First-principles data

## YZrC₂ [P4/mmm], using the YZrN₂ cell parameters
PBEsol results
room-temperature resistivity: 7.4 uOhm cm

## Rb4LiH5 [R-3m]
PBEsol results
remark: doubtful
me*: 0.46 m_0

## CdHgZn2S4 [R3m]
r²SCAN+D3(BJ)-ATM results
me*: 0.14 m_0

## O [Cmme]
HSE06+D3 results
computed smallest valence-to-conduction band gap at the same k-point: 2.181 eV

## CsIO3 [Pmn21]
PBEsol results
remark: doubtful
median optical transition energy: 7.373 eV

## HgIn₂PbBr₄ [C2/m]
PET-OMat-S (machine-learned potential) results
shear modulus (VRH average): 5.39 GPa
VRH Young's modulus: 13.79 GPa
Hill-averaged Poisson ratio: 0.281
aggregate compressional wave velocity VP: 1.786 km/s
S-wave velocity of the polycrystalline material: 0.986 km/s
θD from elastic constants: 99.21 K

## TaIr₂Cu [I4/mmm], (001) in-plane biaxial strain of +1.6%
PBEsol results
average DOS within approximately ±0.2 eV of the Fermi level: 0.511 states/eV per atom
average Fermi velocity: 5.294 10⁵ m/s
elastic strain energy: 4.846 meV per atom
mean in-plane stress (negative in compression): 3.370 GPa

## KB₂TaO₆ [R3̄]
HSE06+BSE results
binding energy Eb of the lowest-energy direct exciton: 1.362 eV
optical gap (lowest bright exciton): 4.241 eV
real part of the complex refractive index at 589 nm with excitonic effects: 1.884

## La₂PtZnN [P4/mmm]
MS-B86bl results
volume: 20.7 Å³ per atom

## InGa₂Sb₃ [I4̄m2]
r2SCAN results
volume: 30.9 Å³ per atom

## WMoO₆ [R3m], +2% uniaxial deformation along [0001]
HSE06 results
computed smallest valence-to-conduction band gap at the same k-point: 3.552 eV
elastic strain energy: 2.596 meV per atom
uniaxial tensile stress (negative in compression): 2.989 GPa

## Mg₂RuIn [P6₃/mmc]
PBEsol results
average DOS within approximately ±0.2 eV of the Fermi level: 0.535 states/eV per atom
shear modulus (VRH average): 31.12 GPa
VRH Young's modulus: 83.28 GPa
C11: 150.3 GPa
C12: 104.6 GPa
C13: 34.33 GPa

## A15 V₃Au, (001) in-plane biaxial strain of -1.2%
HSE06 results
minimum optical phonon frequency ω_min at the Γ point (imaginary modes negative): 97.39 cm^-1

## MgZr₂Al [P4/mmm]
rVV10 results
minimum optical phonon frequency ω_min at the Γ point (imaginary modes negative): 153.2 cm^-1

## alpha-WSnO₄, (100) in-plane biaxial strain of +2.25%
r2SCAN results
remark: without LO-TO splitting
highest Γ-point phonon frequency: 970 cm^-1
experimental value: unstrained WSnO4 (Pnna): highest zone-centre phonon 778 cm⁻¹ (powder, micro-Raman spectroscopy)

## Lu₂ZnC [P6₃/mmc]
HSE06 results
remark: doubtful: it relaxed to a cell whose proportions differ from the given one's by over 8%
computed band gap: 0.00 eV

## Cu₂CdSnSTe₃ [Cm]
PBEsol results
volume: 27.0 Å³ per atom

## hexagonal Pd2Ge [P-62m]
r2SCAN results
average DOS within approximately ±0.2 eV of the Fermi level: 0.209 states/eV per atom

## CdZn₂SSe₂ [Cm]
PBEsol results
me*: 0.10 m_0

## PtMnSe₄ [P2/m]
r2SCAN results
remark: not the ground state
net magnetic moment μ: 0.51 μB per atom

## CsScSSe [R3m]
PET-OMAD-S (machine-learned potential) results
ΔEf: -1.68 eV/atom

## ZnCuTeF [P4/nmm]
HSE06 results
minimum optical phonon frequency ω_min at the Γ point (imaginary modes negative): -45.10 cm^-1

## VWTi₂Si₄ [Pmm2]
PBEsol results
average DOS within approximately ±0.2 eV of the Fermi level: 0.557 states/eV per atom
shear modulus (VRH average): 51.63 GPa
VRH Young's modulus: 141.0 GPa
Hill-averaged Poisson ratio: 0.365
aggregate compressional wave velocity VP: 6.106 km/s
S-wave velocity of the polycrystalline material: 2.814 km/s

## Rb₂H₂SSe [Pm]
HSE06 results
computed band gap: 3.93 eV

## Au₂Ga₂SeS₃ [Cm]
PBEsol results
static dielectric constant: 10.1

## zinc-blende GaSb [F-43m], +4.5% shear strain between [110] and [001]
r2SCAN results
elastic strain energy: 7.907 meV per atom
shear stress component: 1.948 GPa

## In₂BiSbS₆ [Pmn2₁], (100) in-plane biaxial strain of -0.75%
PBEsol results
minimum optical phonon frequency ω_min at the Γ point (imaginary modes negative): 21.50 cm^-1

## Mo8FeW [P-1]
BEEF-vdW results
remark: not the ground state
net magnetic moment μ: 0.27 μB per atom

## Ti₃S₂Se₄ [P3m1]
LDA results
average DOS within approximately ±0.2 eV of the Fermi level: 0.304 states/eV per atom

## BaSrCu₂Si₂ [P3̄m1]
MACE-MPA-0 (machine-learned potential) results
shear modulus (VRH average): 26.10 GPa
VRH Young's modulus: 65.81 GPa
C11: 85.63 GPa
C12: 37.12 GPa
C13: 23.37 GPa
C33: 76.49 GPa

## Hf₂SiGeO₈ [I4̄m2]
LDA results
remark: doubtful: it includes the strain energy of another functional's geometry
ΔH_mix relative to HfSiO₄ (I41/amd) and HfGeO₄ (I41/amd): 6.534 meV per atom

## Au2Ag3In [P-6m2]
PBEsol results
volume: 17.7 Å³ per atom